How well do first-principles methods describe C24H30S2Se4 (P-1)?

### Volume
| source | value | notes |
|---|---|---|
| measured | 10.24 Å³/atom | 100 K, diffraction |
| r2SCAN+rVV10 | 9.85 Å³/atom | calculated |